In4Bi3Sb (P-43m) by DFT-PBEsol (remark: metallic, and in good metals electrons carry most of the heat; the lattice part leaves out scattering by electrons, so may be too high) => mean κ<sub>lat</sub> (T = 300 K) 3.260 W/m·K, mean κ<sub>lat</sub> of the monoisotopic crystal at T = 300 K 3.262 W/m·K
MgCd<sub>2</sub>Te<sub>3</sub> (P3m1) by PET-OMAD-S (machine-learned potential) => mean κ<sub>lat</sub> (T = 300 K) 4.889 W/m·K, lattice thermal conductivity κ<sub>⊥</sub> (normal to c) at 300 K 5.201 W/m·K, c-axis lattice thermal conductivity at 300 K 4.266 W/m·K, mean κ<sub>lat</sub> of the monoisotopic crystal at T = 300 K 4.981 W/m·K
w-BN, -3% uniaxial strain along [11-20] by PET-OMat-S (machine-learned potential) => mean κ<sub>lat</sub> (T = 300 K) 723.1 W/m·K, lattice thermal conductivity κ<sub>⊥</sub> (normal to c) at 300 K 749.8 W/m·K, c-axis lattice thermal conductivity at 300 K 669.6 W/m·K, mean κ<sub>lat</sub> of the monoisotopic crystal at T = 300 K 1335 W/m·K; vs observed: unstrained BN (h-BN, P63/mmc): thermal conductivity = 390 W/(m K) (in the basal plane, 298 K); unstrained BN (hexagonal (α-BN), P63/mmc): thermal conductivity = 2.9 W/(m K) (along c); unstrained BN (phase not stated): thermal conductivity = 60 W/(m K) (ceramic, 298 to 373 K)
CdHgZn2Te4 (P-42m) by DFT-PBEsol (remark: doubtful) => mean κ<sub>lat</sub> (T = 300 K) 2.632 W/m·K, lattice thermal conductivity κ<sub>⊥</sub> (normal to c) at 300 K 2.727 W/m·K, c-axis lattice thermal conductivity at 300 K 2.442 W/m·K, mean κ<sub>lat</sub> of the monoisotopic crystal at T = 300 K 2.660 W/m·K
Ca3AsBr3 (Pm-3m, #221) by PET-MAD-S 1.6 (machine-learned potential) => mean κ<sub>lat</sub> (T = 300 K) 2.726 W/m·K, mean κ<sub>lat</sub> of the monoisotopic crystal at T = 300 K 2.751 W/m·K
RhAs<sub>2</sub> (P2<sub>1</sub>/c) by PET-OMat-S (machine-learned potential) => mean κ<sub>lat</sub> (T = 300 K) 23.66 W/m·K, mean κ<sub>lat</sub> of the monoisotopic crystal at T = 300 K 23.66 W/m·K
hexagonal ZnS by PET-OMat-S (machine-learned potential) => mean κ<sub>lat</sub> (T = 300 K) 32.49 W/m·K, lattice thermal conductivity κ<sub>⊥</sub> (normal to c) at 300 K 32.47 W/m·K, c-axis lattice thermal conductivity at 300 K 32.54 W/m·K, mean κ<sub>lat</sub> of the monoisotopic crystal at T = 300 K 35.75 W/m·K; vs observed: ZnS (F-43m): thermal conductivity = 27 W/(m K) (m-ZnS grade); ZnS (cubic, F-43m): thermal conductivity = 27 W/(m K) (single crystal, undoped); ZnS (wurtzite, P63mc): thermal conductivity = 27 W/(m K) (in the basal plane)
SiTe2 (I-42d) by PET-OMat-S (machine-learned potential) => mean κ<sub>lat</sub> (T = 300 K) 1.568 W/m·K, lattice thermal conductivity κ<sub>⊥</sub> (normal to c) at 300 K 1.543 W/m·K, c-axis lattice thermal conductivity at 300 K 1.618 W/m·K, mean κ<sub>lat</sub> of the monoisotopic crystal at T = 300 K 1.605 W/m·K
HfSiO<sub>4</sub> (P-42<sub>1</sub>m) by DFT-r2SCAN (remark: doubtful: two programs disagree under PBEsol) => mean κ<sub>lat</sub> (T = 300 K) 5.866 W/m·K, lattice thermal conductivity κ<sub>⊥</sub> (normal to c) at 300 K 5.968 W/m·K, c-axis lattice thermal conductivity at 300 K 5.661 W/m·K, mean κ<sub>lat</sub> of the monoisotopic crystal at T = 300 K 5.880 W/m·K; vs observed: HfSiO4 (I41/amd): thermal conductivity = 13.3 W/(m K) (polycrystal, 97.6% dense, 303 K, laser flash and hot disk), thermal conductivity = 11 W/(m K) (polycrystal, 295 K)
ordered Mg<sub>0.4</sub>Zn<sub>0.6</sub>S<sub>0.8</sub>Se<sub>0.2</sub> (I-4m2) by DFT-r2SCAN => mean κ<sub>lat</sub> (T = 300 K) 13.86 W/m·K, lattice thermal conductivity κ<sub>⊥</sub> (normal to c) at 300 K 16.44 W/m·K, mean κ<sub>lat</sub> of the monoisotopic crystal at T = 300 K 14.59 W/m·K
PdSO<sub>4</sub> (C2/c) by DFT-PBEsol (remark: doubtful) => mean κ<sub>lat</sub> (T = 300 K) 7.618 W/m·K, mean κ<sub>lat</sub> of the monoisotopic crystal at T = 300 K 7.674 W/m·K
InSb-I by DFT-PBEsol => mean κ<sub>lat</sub> (T = 300 K) 13.73 W/m·K, mean κ<sub>lat</sub> of the monoisotopic crystal at T = 300 K 13.81 W/m·K; vs observed: thermal conductivity = 18 W/(m K) (zincblende, 298 K)
ferroelectric orthorhombic HfO<sub>2</sub>, -2% biaxial strain in the (001) plane by PET-OMAD-S (machine-learned potential) => mean κ<sub>lat</sub> (T = 300 K) 12.79 W/m·K, mean κ<sub>lat</sub> of the monoisotopic crystal at T = 300 K 12.84 W/m·K; vs observed: unstrained HfO2 (phase not stated): thermal conductivity = 1.7 W/(m K)
ordered Cd<sub>0.6</sub>Zn<sub>0.4</sub>S (I-4m2) by PET-OMAD-S (machine-learned potential) => mean κ<sub>lat</sub> (T = 300 K) 11.25 W/m·K, lattice thermal conductivity κ<sub>⊥</sub> (normal to c) at 300 K 12.68 W/m·K, mean κ<sub>lat</sub> of the monoisotopic crystal at T = 300 K 11.81 W/m·K
Ca3HgF8 (Pm-3m) by DFT-PBEsol (remark: doubtful: two programs disagree under PBEsol) => mean κ<sub>lat</sub> (T = 300 K) 3.346 W/m·K, mean κ<sub>lat</sub> of the monoisotopic crystal at T = 300 K 3.353 W/m·K
hexagonal LiO (P63/mmc), -1.5% uniaxial strain along [11-20] by DFT-PBEsol (remark: doubtful) => mean κ<sub>lat</sub> (T = 300 K) 6.506 W/m·K, c-axis lattice thermal conductivity at 300 K 5.210 W/m·K, mean κ<sub>lat</sub> of the monoisotopic crystal at T = 300 K 6.569 W/m·K
AlN (F-43m) by PET-OMAD-S (machine-learned potential) => mean κ<sub>lat</sub> (T = 300 K) 302.1 W/m·K, mean κ<sub>lat</sub> of the monoisotopic crystal at T = 300 K 302.6 W/m·K; vs observed: AlN (wurtzite, P63mc): thermal conductivity = 2.5 W/(cm K), or 250 W/(m K) (single crystal, 300 K)
HgTe (F-43m) by DFT-PBEsol => mean κ<sub>lat</sub> (T = 300 K) 2.275 W/m·K, mean κ<sub>lat</sub> of the monoisotopic crystal at T = 300 K 2.285 W/m·K; vs observed: thermal conductivity = 2 W/(m K) (298 K, undoped)
InAlO3 (R3m), +1% uniaxial strain along [11-20] by PET-OMAD-S (machine-learned potential) => mean κ<sub>lat</sub> (T = 300 K) 24.25 W/m·K, lattice thermal conductivity κ<sub>⊥</sub> (normal to c) at 300 K 26.09 W/m·K, c-axis lattice thermal conductivity at 300 K 20.56 W/m·K, mean κ<sub>lat</sub> of the monoisotopic crystal at T = 300 K 24.29 W/m·K
ordered Mg<sub>0.75</sub>Zn<sub>0.25</sub>O (C2/m), at 3 GPa by PET-OMat-S (machine-learned potential) => mean κ<sub>lat</sub> (T = 300 K) 12.77 W/m·K, mean κ<sub>lat</sub> of the monoisotopic crystal at T = 300 K 13.24 W/m·K
ZnCdTe2 (P-4m2), 3 + 3 superlattice by PET-OMat-S (machine-learned potential) => mean κ<sub>lat</sub> (T = 300 K) 3.933 W/m·K, lattice thermal conductivity κ<sub>⊥</sub> (normal to c) at 300 K 4.293 W/m·K, c-axis lattice thermal conductivity at 300 K 3.213 W/m·K, mean κ<sub>lat</sub> of the monoisotopic crystal at T = 300 K 4.006 W/m·K; vs observed: Cd0.5Zn0.5Te (alloy, F-43m): thermal conductivity = 2.473 W/(m K) (295 K, photopyroelectric diffusivity and effusivity)
CaHgF<sub>4</sub> (P4/mmm) by DFT-PBEsol => mean κ<sub>lat</sub> (T = 300 K) 2.603 W/m·K, lattice thermal conductivity κ<sub>⊥</sub> (normal to c) at 300 K 2.731 W/m·K, c-axis lattice thermal conductivity at 300 K 2.349 W/m·K, mean κ<sub>lat</sub> of the monoisotopic crystal at T = 300 K 2.606 W/m·K
ordered Cd<sub>0.5</sub>Hg<sub>0.5</sub>Te (I-42d) by DFT-r2SCAN (remark: doubtful: two programs disagree under PBEsol) => mean κ<sub>lat</sub> (T = 300 K) 1.163 W/m·K, lattice thermal conductivity κ<sub>⊥</sub> (normal to c) at 300 K 1.191 W/m·K, mean κ<sub>lat</sub> of the monoisotopic crystal at T = 300 K 1.166 W/m·K
CaO (P63/mmc) by DFT-PBEsol => mean κ<sub>lat</sub> (T = 300 K) 16.25 W/m·K, lattice thermal conductivity κ<sub>⊥</sub> (normal to c) at 300 K 15.84 W/m·K, c-axis lattice thermal conductivity at 300 K 17.08 W/m·K, mean κ<sub>lat</sub> of the monoisotopic crystal at T = 300 K 16.70 W/m·K; vs observed: CaO (Fm-3m): thermal conductivity = 14 W/(m K) (ceramic, pore-free), thermal conductivity = 30 W/(m K) (300 K)
SrCd<sub>3</sub>C<sub>4</sub>N<sub>8</sub> (R-3m) by DFT-r2SCAN (remark: doubtful: two programs disagree under PBEsol) => mean κ<sub>lat</sub> (T = 300 K) 3.495 W/m·K, c-axis lattice thermal conductivity at 300 K 3.808 W/m·K, mean κ<sub>lat</sub> of the monoisotopic crystal at T = 300 K 3.507 W/m·K
Mg<sub>3</sub>BN<sub>3</sub> (P4/mmm), +2.4% shear strain between [110] and [001] by PET-OMAD-S (machine-learned potential) => mean κ<sub>lat</sub> (T = 300 K) 14.50 W/m·K, lattice thermal conductivity κ<sub>⊥</sub> (normal to c) at 300 K 16.25 W/m·K, c-axis lattice thermal conductivity at 300 K 11.00 W/m·K, mean κ<sub>lat</sub> of the monoisotopic crystal at T = 300 K 15.07 W/m·K
wurtzite BeO, +1.8% shear strain between [0001] and [1-100] by PET-OMAD-S (machine-learned potential) => mean κ<sub>lat</sub> (T = 300 K) 321.2 W/m·K, lattice thermal conductivity κ<sub>⊥</sub> (normal to c) at 300 K 321.3 W/m·K, c-axis lattice thermal conductivity at 300 K 320.9 W/m·K, mean κ<sub>lat</sub> of the monoisotopic crystal at T = 300 K 327.3 W/m·K; vs observed: unstrained BeO (P63mc): thermal conductivity = 220 W/(m K), thermal conductivity = 2.5 W/(cm K) (approximate); unstrained BeO (bromellite, P63mc): thermal conductivity = 370 W/(m K) (in the basal plane)
ZnSnAs<sub>2</sub> (P-4m2) by PET-OMat-S (machine-learned potential) => mean κ<sub>lat</sub> (T = 300 K) 15.76 W/m·K, lattice thermal conductivity κ<sub>⊥</sub> (normal to c) at 300 K 16.78 W/m·K, c-axis lattice thermal conductivity at 300 K 13.72 W/m·K, mean κ<sub>lat</sub> of the monoisotopic crystal at T = 300 K 16.21 W/m·K; vs observed: ZnSnAs2 (chalcopyrite, I-42d): thermal conductivity = 15 W/(m K) (300 K)
Mg<sub>2</sub>Si (Fm-3m) by DFT-r2SCAN => mean κ<sub>lat</sub> (T = 300 K) 12.92 W/m·K, mean κ<sub>lat</sub> of the monoisotopic crystal at T = 300 K 14.06 W/m·K; vs observed: thermal conductivity = 7.9 W/(m K) (antifluorite, lattice part)
Al2SiS (I-42d), -1% uniaxial strain along [100] by PET-MAD-S 1.6 (machine-learned potential) => mean κ<sub>lat</sub> (T = 300 K) 26.22 W/m·K, lattice thermal conductivity κ<sub>⊥</sub> (normal to c) at 300 K 26.70 W/m·K, c-axis lattice thermal conductivity at 300 K 25.25 W/m·K, mean κ<sub>lat</sub> of the monoisotopic crystal at T = 300 K 26.43 W/m·K
ScAl<sub>2</sub>N<sub>3</sub> (P3m1), at 8 GPa by PET-MAD-S 1.6+D3(BJ) (machine-learned potential) => mean κ<sub>lat</sub> (T = 300 K) 93.80 W/m·K, lattice thermal conductivity κ<sub>⊥</sub> (normal to c) at 300 K 118.8 W/m·K, c-axis lattice thermal conductivity at 300 K 43.73 W/m·K, mean κ<sub>lat</sub> of the monoisotopic crystal at T = 300 K 93.88 W/m·K
GaAl<sub>2</sub>N<sub>3</sub> (I-4m2), +2.4% uniaxial strain along [100] by PET-OMat-S (machine-learned potential) => mean κ<sub>lat</sub> (T = 300 K) 99.86 W/m·K, lattice thermal conductivity κ<sub>⊥</sub> (normal to c) at 300 K 116.6 W/m·K, mean κ<sub>lat</sub> of the monoisotopic crystal at T = 300 K 103.9 W/m·K